Computed values

| crystal | symmetry | system | theory | remark | phonon-limited resistivity at 300 K [μΩ cm] | expt. |
|---|---|---|---|---|---|---|
| WC-type niobium nitride | P-6m2, #187 | uniaxial strain ∥ [11-20]: +2%, transverse dimensions constant | GGA-PBEsol | doubtful | 33.0 | unstrained NbN (fcc, Fm-3m): resistivity 78 μΩ cm |
| body-centered cubic potassium | - | - | r²SCAN | - | 3.4 | resistivity 6.15 μΩ cm (273 K) |
| CTiW | I-4m2, #119 | - | GGA-PBEsol | - | 45.1 | - |
| gamma-TiAl | P4/mmm | +1.5% biaxial strain in the (001) plane | GGA-PBEsol | - | 19.9 | unstrained TiAl (phase not stated): resistivity 48.5 μΩ cm (fused sample) |
| cubic zirconium carbide | - | - | GGA-PBEsol | - | 16.1 | resistivity 42 μΩ cm (298 K) |
| NbC (niobium carbide) | P63/mmc, #194 | using the NbN cell parameters | GGA-PBEsol | - | 33.4 | unstrained NbC (cubic (A1), Fm-3m): resistivity 35 μΩ cm |
| rutile-type rhodium dioxide | - | pressure: 6 GPa | GGA-PBEsol | - | 9.6 | RhO2 (P42/mnm): resistivity 80 μΩ cm (film, 295 K) |
| hexagonal niobium diboride | - | uniaxial strain ∥ [0001]: +1%, transverse dimensions constant | GGA-PBEsol | - | 9.1 | unstrained NbB2 (P6/mmm): resistivity 12 μΩ cm (295 K, handbook value) |
| body-centered cubic lithium | - | +1.6% equibiaxial strain in (001), other strain components zero | r²SCAN | - | 9.7 | unstrained Li (Im-3m): resistivity 9.32 μΩ cm (298 K) |
| Y2C (diyttrium carbide) | R-3m, #166 | (0001) biaxial strain, ε = -2% | GGA-PBEsol | - | 41.3 | unstrained Y2C (R-3m): resistivity 446 μΩ cm (293 K) |
| fcc palladium | - | - | r²SCAN | - | 9.6 | resistivity 10.8 μΩ cm (293 K) |
| hexagonal tungsten carbide | P-6m2, #187 | (10-10) biaxial strain, ε = +2.25% | GGA-PBEsol | - | 12.4 | unstrained WC (P-6m2): resistivity 19 μΩ cm |
| B20 AlPt | - | pressure: 6 GPa | GGA-PBEsol | - | 22.7 | AlPt (cubic chiral B20 (FeSi type), P213) at ambient pressure: resistivity 51 μΩ cm (single crystal, 300 K, electrical transport) |
| TiTa3Al2C2 | P3m1 | - | GGA-PBEsol | - | 20.5 | - |
| hexagonal close-packed osmium | - | (0001) biaxial strain, ε = +1.6% | r²SCAN | - | 8.3 | unstrained Os (hexagonal close packed, P63/mmc): resistivity 9.5 μΩ cm (293 K) |
| AlCTi2 MAX phase | - | - | r²SCAN | - | 11.1 | resistivity 40 μΩ cm (ceramic) |
| CNNbTi | P3m1, #156 | - | r²SCAN | - | 42.1 | - |
| rock-salt lutetium monosulfide | - | (001) biaxial strain, ε = +0.75% | r²SCAN | - | 31.3 | - |
| A15 V3Pt | Pm-3n | - | r²SCAN | doubtful | 170.8 | - |
| rock-salt titanium nitride | - | uniaxially strained by +0.8% along [111] | r²SCAN | - | 17.3 | unstrained TiN (face-centred cubic, Fm-3m): resistivity 25 μΩ cm (298 K) |
| α-Ta2C | P-3m1 | - | GGA-PBEsol | - | 14.8 | resistivity 49 μΩ cm (293 K) |
| ZrTi2C3 | P-3m1 | - | GGA-PBEsol | - | 14.9 | - |
| AlB2-type ScB2 | P6/mmm | +0.75% shear strain between [11-20] and [1-100] | r²SCAN | - | 8.7 | unstrained ScB2 (P6/mmm): resistivity 55 μΩ cm |
| CoRuAl2 | P4/mmm | 1 + 1 superlattice | r²SCAN | - | 6.8 | - |